Computed values

[PBEsol] AlB2-type vanadium diboride, shear strain of +6.75% between the [0001] and [11-20] directions: bulk resistivity at room temperature = 8 micro-ohm cm; vs expt.: unstrained VB2 (P6/mmm): resistivity = 13 μΩ cm (295 K, handbook value)
[PBEsol] B2 AuZn (Pm-3m), at 10 GPa: bulk resistivity at room temperature = 6 micro-ohm cm; vs expt.: AuZn (Pm-3m) at ambient pressure: resistivity = 7.9 μΩ cm (298 K)